DFT results

At the HSE06 hybrid DFT level, wurtzite ZnO (P6₃mc) shows a cell volume per atom of 11.9 Å³/atom. Experiment gives ZnO (P63mc) a volume of 11.90 Å³/atom (298 K, diffraction).